Simulation summary

formula & symmetry & case & method & remark & result & experiment \\
\hline
RbAgTe & #194 & - & r²SCAN & - & hole mass (harmonic mean over directions) 0.181 m_e & - \\
InGa5P5Sb & P3m1 & -1.2% biaxial strain in the (0001) plane & r²SCAN & - & lattice constant a 3.926 Å; lattice constant c 19.83 Å; density 4.644 g/cm³; mean distance to the nearest neighbour 2.392 Å; shortest distance from In to its first shell of neighbours 2.480 Å; longest distance from In to its first shell of neighbours 2.553 Å & - \\
CoTlSi & #11 & - & mBEEF & - & volume 16.1 Å³/atom & - \\
Mg3Rh2Cu & Cmmm & - & r²SCAN & - & calculated band gap 0.00 eV & - \\
MgCu₂Ga & #123 & - & SCAN & doubtful: it relaxed to a cell whose proportions differ from the given one's by over 8% & energy of formation -0.15 eV/atom & - \\
ordered Mg₀.₂₅Zn₀.₅Cd₀.₂₅Te & #6 & - & MS-PBEl & - & hole mass (harmonic mean over directions) 0.251 m_e & - \\
PbNb2O6 & C2/m & +1.5% biaxial strain in the (001) plane & PBEsol & without LO-TO splitting & top optical phonon 816 cm-1 & - \\
cubic CdSe & #216 & - & PET-MAD-S 1.6 (machine-learned potential) & - & volume 28.9 Å³/atom & CdSe (P63mc): volume 28.05 Å³/atom (diffraction) \\
Rb2Cd2H4ClF & I4/mmm & - & LDA (VWN) & - & density of states within about 0.2 eV of the Fermi level 0.080 states/eV per atom & - \\
TiSi2C3 & I-4m2 & - & MACE-MPA-0+D3(BJ) (machine-learned potential) & - & elastic constant C44 102.8 GPa; Poisson's ratio (Hill average) 0.327; longitudinal speed of sound in a polycrystal 8.951 km/s; transverse speed of sound in a polycrystal 4.536 km/s; elastic Debye temperature 677.9 K & - \\
BaSrTiSeS₃ & #4 & - & HSE06 & - & highest zone-centre vibration of the computed cell 470.4 cm⁻¹ & - \\
VCo & #221 & - & BLYP & - & net moment 0.97 μB/atom & - \\